Computed values

Measurements on unstrained SrZn2Sb2 (P-3m1) find a volume of 27.06 Å³/atom (diffraction). We ran RPBE on SrZn2Sb2 in P-3m1 (-3% uniaxial strain along [11-20]) and found that its atomic volume is 28.9 Å³/atom.
We ran rVV10 on Re₂S₃Se in #156 and found that its atomic volume is 19.0 Å³/atom.
We ran DFT-PBEsol on InGa₂BN₄ in #8 (P = 20 GPa) and found that its electron band mass is 0.26 m_0.
When Zr5Al2C3 in R-3m (-0.8% uniaxial strain along [0001]) is calculated with DFT-PBEsol, the DOS within ~0.2 eV of E_F is 0.288 states/eV per atom, the strain energy per atom is 0.771 meV atom⁻¹ and the uniaxial stress (tension positive) is -1.838 GPa.